Simulation summary

According to DFT (r2SCAN), hafnium niobium nitride (Hf2NbN3) (I4/mmm, No. 139) (remark: doubtful) has a density of states within about 0.2 eV of the Fermi energy of 0.344 states/eV per atom.
According to DFT (PBEsol), indium gallium selenide (InGaSe3) (R3c, No. 161) (remark: doubtful) has a density of states within about 0.2 eV of the Fermi energy of 0.034 states/eV per atom.
According to DFT (r2SCAN), intermetallic Ta3NbRu4 (Pmmm, No. 47) (at 6 GPa) has a density of states within about 0.2 eV of the Fermi energy of 0.781 states/eV per atom.
According to DFT-LDA, molybdenum boride (MoB) (I4_1/amd, No. 141) (biaxially strained by -0.8% in the (001) plane) (remark: doubtful: the average over energy may be far from the value at the Fermi level itself, and can even change the other way) has a density of states within about 0.2 eV of the Fermi energy of 0.318 states/eV per atom.
At the GFN1-xTB (tight binding) level, lithium molybdenum selenide (LiMo3Se6) (P-3m1, No. 164) (remark: doubtful: it relaxed to a cell whose proportions differ from the given one's by over 8%) shows a density of states within about 0.2 eV of the Fermi energy of 0.698 states/eV per atom, an isotropic shear modulus μ (Hill approximation) of 24.39 GPa, a modulus of elasticity (Hill average) of 63.31 GPa, an elastic stiffness constant C11 of 86.83 GPa, an elastic stiffness constant C12 of 23.87 GPa and an elastic stiffness constant C13 of 37.59 GPa.
At the DFT (PBEsol) level, Sn3C2Si (P3m1, No. 156) shows a density of states within about 0.2 eV of the Fermi energy of 0.299 states/eV per atom.
According to r2SCAN+rVV10, barium iron niobium oxide (Ba2FeNbO6) (P4/mmm, No. 123) (remark: not the ground state) has a density of states within about 0.2 eV of the Fermi energy of 0.145 states/eV per atom, a spin polarization near the Fermi level of -52.90 % and a highest spin magnetic moment among all atomic sites of 4.001 μ_B.
According to LAK, intermetallic VCoAg (Imm2, No. 44) (remark: doubtful) has a density of states within about 0.2 eV of the Fermi energy of 0.942 states/eV per atom and an average electron speed at the Fermi level of 1.867 10⁵ m/s.
At the PW91 level, PbSnO2S (P4/mmm, No. 123) (remark: doubtful) shows a density of states within about 0.2 eV of the Fermi energy of 0.080 states/eV per atom.
At the DFT (PBEsol) level, InGaNAs (R3m, No. 160) (biaxially strained by -1% in the (11-20) plane) shows a density of states within about 0.2 eV of the Fermi energy of 0.316 states/eV per atom.
According to DFT-LDA, intermetallic MgAg (R-3m, No. 166) (biaxially strained by -3% in the (0001) plane) has a density of states within about 0.2 eV of the Fermi energy of 0.314 states/eV per atom, an average electron speed at the Fermi level of 10.51 10⁵ m/s, an energy relative to the unstrained structure of 17.39 meV per atom and a mean in-plane stress (negative in compression) of -5.491 GPa.
According to DFT (PBEsol), vanadium niobium nitride (V4NbN5) (R-3m, No. 166) has a density of states within about 0.2 eV of the Fermi energy of 0.751 states/eV per atom.
At the PW91 level, intermetallic AgCu2Al (R-3m, No. 166) shows a density of states within about 0.2 eV of the Fermi energy of 0.279 states/eV per atom.
At the LAK level, intermetallic LiBi (P4/mmm, No. 123) shows a density of states within about 0.2 eV of the Fermi energy of 0.333 states/eV per atom, an average electron speed at the Fermi level of 13.01 10⁵ m/s, an isotropically averaged Drude plasma energy of 8.349 eV, an in-plane Drude plasma frequency of 9.411 eV, a Drude plasma energy ħω_p along the c axis of 5.654 eV and a bulk resistivity × MFP, directional mean of 10.38 10⁻¹⁶ Ω m².
According to LAK, Ni (Fm-3m) (+2.4% biaxial strain in the (111) plane) has a density of states within about 0.2 eV of the Fermi energy of 1.168 states/eV per atom, an average electron speed at the Fermi level of 3.620 10⁵ m/s, a spin polarization near the Fermi level of -77.55 % and a highest spin magnetic moment among all atomic sites of 0.847 μ_B. In experiments on unstrained Ni (fcc, Fm-3m), the ordered moment is 0.6 μB (for Ni, 0 K, neutron diffraction).
According to DFT (PBEsol), hcp Cu (P6_3/mmc, No. 194) has a density of states within about 0.2 eV of the Fermi energy of 0.324 states/eV per atom and an average electron speed at the Fermi level of 9.692 10⁵ m/s.
According to DFT (PBEsol), intermetallic MnFeCo2 (P4mm, No. 99) (uniaxial [100] strain of +1%, laterally clamped) (remark: doubtful) has a density of states within about 0.2 eV of the Fermi energy of 1.467 states/eV per atom, an average electron speed at the Fermi level of 2.592 10⁵ m/s, a spin polarization near the Fermi level of -17.33 %, a highest spin magnetic moment among all atomic sites of 1.662 μ_B, an energy relative to the unstrained structure of 0.959 meV per atom and a uniaxial normal stress (compression negative) of 3.334 GPa.
According to DFT (PBEsol), SnIn (C2/m) has a density of states within about 0.2 eV of the Fermi energy of 0.472 states/eV per atom and an average electron speed at the Fermi level of 13.10 10⁵ m/s.
At the LDA (VWN) level, rhenium carbide (Re3C) (Cmcm, No. 63) shows a density of states within about 0.2 eV of the Fermi energy of 0.270 states/eV per atom.
At the AM05 level, intermetallic CoPt (Pm-3m, No. 221) shows a density of states within about 0.2 eV of the Fermi energy of 1.678 states/eV per atom, a spin polarization near the Fermi level of -86.32 % and a highest spin magnetic moment among all atomic sites of 1.970 μ_B. In experiments on CoPt (P4/mmm), the ordered moment is 1.7 μB (for Co, on a powder).
According to DFT (PBEsol), calcium copper silicide (CaCu2Si2) (I4/mmm, No. 139) (at 6 GPa) has a density of states within about 0.2 eV of the Fermi energy of 0.291 states/eV per atom.
At the DFT (PBE) level, NbZr3C2Ge2 (Cmm2) shows a density of states within about 0.2 eV of the Fermi energy of 0.564 states/eV per atom.
According to DFT-LDA, an ultrathin sheet of MnPTe3 (in-plane ε_xx = ε_yy = +1.5%) has a density of states within about 0.2 eV of the Fermi energy of 0.898 states/eV per atom, a spin polarization near the Fermi level of -51.86 %, a highest spin magnetic moment among all atomic sites of 1.611 μ_B and a mean in-plane 2D stress (positive = tensile) of 1.218 N/m.
According to DFT (PBEsol), CoNiGeSi (Pmm2) (-2.4% biaxial strain in the (010) plane) has a density of states within about 0.2 eV of the Fermi energy of 0.495 states/eV per atom, an average electron speed at the Fermi level of 3.254 10⁵ m/s, an energy relative to the unstrained structure of 10.54 meV per atom and a mean in-plane stress (negative in compression) of -6.601 GPa.
At the DFT (r2SCAN) level, MoSiC2 (P3m1, No. 156) (biaxially strained by +2% in the (10-10) plane) (remark: doubtful: the average over energy may be far from the value at the Fermi level itself, and can even change the other way) shows a density of states within about 0.2 eV of the Fermi energy of 0.282 states/eV per atom.
According to DFT (r2SCAN), manganese vanadium oxide (MnVO4) (Cmmm, No. 65) (biaxially strained by +2% in the (001) plane) has a density of states within about 0.2 eV of the Fermi energy of 0.276 states/eV per atom, a spin polarization near the Fermi level of 99.90 % and a highest spin magnetic moment among all atomic sites of 3.136 μ_B.
At the DFT (PBE) level, tin germanide (SnGe) (Pmma, No. 51) (+1.5% shear, axes [100] and [010]) (remark: doubtful) shows a density of states within about 0.2 eV of the Fermi energy of 0.115 states/eV per atom.
At the DFT-LDA level, Sn3TeSe5 (P31m, No. 157) (at the lattice parameters of Pt3TeSe5) shows a density of states within about 0.2 eV of the Fermi energy of 0.320 states/eV per atom.
At the GFN1-xTB (tight binding) level, SnGe5Si2 (P3m1, No. 156) (-1.5% [0001] uniaxial strain) shows a density of states within about 0.2 eV of the Fermi energy of 0.105 states/eV per atom, an energy relative to the unstrained structure of 1.961 meV per atom and a uniaxial normal stress (compression negative) of -1.676 GPa.
According to SCAN, intermetallic Ti2MoAl (Fm-3m, No. 225) has a density of states within about 0.2 eV of the Fermi energy of 0.637 states/eV per atom and an average electron speed at the Fermi level of 3.278 10⁵ m/s.
According to PW91, silver antimonide (Ag3Sb) (Pm-3m, No. 221) (at 20 GPa) has a density of states within about 0.2 eV of the Fermi energy of 0.263 states/eV per atom.
According to DFT (PBE), NbReS2Se2 (R3m) (+1% biaxial strain in the (0001) plane) (remark: doubtful: the average over energy may be far from the value at the Fermi level itself, and can even change the other way) has a density of states within about 0.2 eV of the Fermi energy of 0.666 states/eV per atom.